Calculated properties

When Sn2 Zr1 (P6222) is calculated with r2SCAN, the volume is 23 Å³ per atom.
We ran HSE06 on diamond-cubic Ge and found that its calculated least direct gap is 0.77 eV and its calculated band gap with spin-orbit coupling is 0.66 eV.
We ran r2SCAN on Os1 Rh48 W23 (Pm) and found that its magnetic moment is 0.0 μB per atom.
When Pd3 Pt1 S4 (P42/m) is calculated with r2SCAN, the magnetic moment is 0.0 μB per atom.
When Li2GeTe3 (Cmc21) is calculated with r2SCAN+rVV10, the shear modulus is 9 GPa and the Young's modulus is 24 GPa.
We ran G0W0@r2SCAN (with r2SCAN's spin-orbit coupling added) on Ge1 Pt1 S1 (Pca21) and found that its calculated least direct gap by G0W0 with spin-orbit coupling is 1.99 eV and its calculated excess of the least direct gap over the band gap by G0W0 with spin-orbit coupling is 0.56 eV.
When Ba5Nb4O15 (P-3m1) is calculated with HSE06, the calculated band gap is 4.1 eV. Measurements on it find a band gap of 3.91 eV (powder, diffuse reflectance onset).
We ran the study of adsorption in HSE06+D4 (starting from r2SCAN's structures) on the (131) surface of TiNb5C6 (C2/m) and found that its adsorption energy of O by HSE06+D4 is 0.24 eV.